Computed values

Cd2MnTe4Zn in #8; MACE-MPA-0 (machine-learned potential); average volume per atom 34.1 Å3/atom
Mo3Nb2S12V, isolated sheet, -1.5% biaxial strain in its plane; GGA-PBEsol; vacuum work function 5.99 eV
In2Mg5 in #12, +3% biaxial strain in the (100) plane, other dimensions held; GGA-PBEsol; electronic density of states near the Fermi level (within about 0.4 eV) 0.380 states/eV per atom; direction-averaged in-plane stress σip (positive for tension) 2.583 GPa
AlInN3Sc in #156; GGA-PBE; Debye temperature (elastic) 665.1 K
Pt2CdCoO4 in P2/m; MACE-MPA-0 (machine-learned potential) (remark: without LO-TO splitting); ω_max(Γ) 542 cm⁻¹
ScAlN2 in P3m1, at 8 GPa; GW (G₀W₀@PBEsol); theoretical smallest valence-to-conduction band gap at the same k-point 4.643 eV
cadmium iodide (CdI2), isolated sheet; HSE; ionization energy 6.96 eV
CoRu2Ni in P3m1; r²SCAN; electronic density of states near the Fermi level (within about 0.2 eV) 0.954 states/eV per atom; avg. Fermi velocity vF 3.553 10⁵ m/s; spin polarisation of the electronic states near the Fermi level -23.49 %; largest local spin magnetic moment μ_spin 1.831 μ_B
As2Cu3K3 in #166, +1.5% biaxial strain in the (0001) plane; LDA; average volume per atom 22.8 Å3/atom
ReSe4W in #187; PBE+D3(BJ); average volume per atom 19.5 Å3/atom
Mg2YPO6 in Cc; MACE-MPA-0 (machine-learned potential); polycrystalline shear modulus in the Voigt-Reuss-Hill approximation 38.05 GPa; VRH-averaged elastic modulus E 101.7 GPa; Poisson's ratio (Voigt–Reuss–Hill average) 0.336; aggregate compressional wave velocity VP 6.433 km/s; vt (polycrystal) 3.194 km/s; Debye temperature (elastic) 469.1 K
NiPt in P2, +1.6% uniaxial strain along [001], other dimensions held; GGA-PBE; total magnetic moment per atom 0.52 μ_B/atom [measured: unstrained Ni0.5Pt0.5 (alloy, Fm-3m): saturation moment per atom 0.22 μB (average moment per atom)]
LaZn in #221; r²SCAN; average volume per atom 26.5 Å3/atom [measured: volume 26.37 Å³/atom (diffraction)]
AlGaInP3 in #8, -4.5% uniaxial strain along [010]; LDA; theoretical smallest valence-to-conduction band gap at the same k-point 1.099 eV
zinc tungstate (ZnWO4), isolated sheet; LDA; ionization energy 7.96 eV
O9Pb3Ti2Zr in #25, +1.6% biaxial strain in the (001) plane; PBE0; theoretical bandgap energy 4.21 eV